Simulation summary

tetragonal ordered Sc0.25Ga0.25Al0.5N (P-42m) by GGA-PBEsol -> computed Eg (direct) 3.351 eV
KBe2BO3F2 (R32), started as C2 by revTPSS -> computed Eg (direct) 6.588 eV; vs observed: optical gap 8.45 eV (UV absorption edge)
monoclinic ordered Ga0.75Al0.25Sb (Cm) by SCAN -> computed Eg (direct) 0.192 eV
orthorhombic potassium cuprate(III) (Cmcm) by r²SCAN0 -> computed Eg (direct) 4.336 eV
trigonal ordered Mg0.5Zn0.5Se (P3m1) by GGA-PBE -> computed Eg (direct) 1.552 eV
T2-phase sodium niobium oxide by r²SCAN -> computed Eg (direct) 2.384 eV; vs observed: NaNbO3 (Pbcm): smallest direct gap 4.45 eV (295 K, spectroscopic ellipsometry)
hexagonal La2BiAlO6 (P-6m2), constrained to the La2YAlO6 lattice by r²SCAN -> computed Eg (direct) 3.097 eV
rhombohedral BTO (R3m), (0001) in-plane biaxial strain of +3% by PBE0 -> computed Eg (direct) 5.186 eV; vs observed: unstrained BaTiO3 (tetragonal, P4mm): smallest direct gap 3.05 eV (single crystal, 298 K, from k^2 extrapolation, optical absorption edge)